Simulation summary

DFT (PBE) run on In1 Pt2 Sb1 [#11] finished: volume = 20 Å³/atom
PET-MAD-S 1.6+D3(BJ) (machine-learned potential) run on beta-Y2Si2O7 [C2/m], -1.5% biaxial strain in the (001) plane finished: volume = 13 Å³/atom [experimental value: unstrained Y2Si2O7 (C2/m): volume = 12.91 Å³/atom (100 K, diffraction)]
PBE+U run on Ba1 F7 In1 Ni1 [#15] finished: volume = 15 Å³/atom
SevenNet-0 (machine-learned potential) run on huebnerite MnWO4 finished: volume = 12 Å³/atom [experimental value: volume = 11.50 Å³/atom (diffraction)]